{"compound": "ZrS₂", "system": "nanosheet, uniaxial strain of +0.75% parallel to the shortest primitive vector", "method": "GFN1-xTB (tight binding)", "lowest optical phonon frequency at Γ (imaginary shown as negative) [cm⁻¹]": 159.7}
{"compound": "trigonal PbZnSe₂", "space_group": "P3m1", "system": "under an applied pressure of 4 GPa", "method": "PBE", "volume per atom [A^3/atom]": 27.9}
{"compound": "monoclinic ZrNbNi₂", "space_group": "Pm", "system": "uniaxial strain ∥ [010]: -1.2%", "method": "r²SCAN", "electronic density of states near the Fermi level (within about 0.2 eV) [states/eV per atom]": 1.004, "Fermi velocity averaged over the Fermi surface [10⁵ m/s]": 2.056, "energy difference ΔE with respect to the unstrained lattice [meV/atom]": 0.884, "σ_uniaxial (tensile > 0) [GPa]": -1.444}
{"compound": "trigonal In₆PAs₅", "space_group": "P3m1", "method": "GFN1-xTB (tight binding)", "remark": "without LO-TO splitting", "maximum zone-center phonon frequency (no LO-TO splitting) [cm⁻¹]": 335}
{"compound": "rock-salt CdTe", "space_group": "Fm-3m", "method": "r²SCAN", "volume per atom [A^3/atom]": 28.3, "measured": "CdTe (F-43m): volume = 34.01 Å³/atom (diffraction)"}
{"compound": "tetragonal Fe₂CoNi", "space_group": "P4/mmm", "method": "SCAN", "magnetization M [μ_B/atom]": 2.11}
{"compound": "rhombohedral ordered InP₀.₈₇₅As₀.₁₂₅", "space_group": "R3", "system": "uniaxial strain ∥ [0001]: -2.4%", "method": "PBE0@PBE", "remark": "doubtful: the step to a band edge, which was taken from another method's bands, may not hold here", "calculated lowest direct band-gap energy E_dir [eV]": 0.453}
{"compound": "monoclinic Li₂Au₃Cl₆", "space_group": "C2/m", "method": "PBE", "average first-shell bond length around the Cl site [Å]": 2.398}
{"compound": "wurtzite Si₀.₅Ge₀.₅", "system": "uniaxial strain ∥ [112̄0]: -1.2%", "method": "PET-OMAD-S (machine-learned potential)", "lowest optical phonon frequency at Γ (imaginary shown as negative) [cm⁻¹]": 66.91}
{"compound": "VIn3O6", "space_group": "R3", "method": "PET-OMat-S (machine-learned potential)", "elastic modulus C44 [GPa]": 57.94, "Poisson's ratio (Voigt–Reuss–Hill average)": 0.336, "aggregate compressional wave velocity VP [km s⁻¹]": 6.073, "speed of sound (shear waves, polycrystal) [km s⁻¹]": 3.018, "θD from the mean sound velocity [K]": 433.2}
{"compound": "alpha-quartz SiO₂", "system": "(0001)-plane biaxial strain: +1.2%", "method": "r2SCAN+D4", "energy difference ΔE with respect to the unstrained lattice [meV/atom]": 0.580, "average in-plane stress (tensile positive) [GPa]": 1.073}
{"compound": "hexagonal LuIn₂Bi₂As", "space_group": "P6̄m2", "method": "PBE+D3(BJ)", "volume per atom [A^3/atom]": 36.1}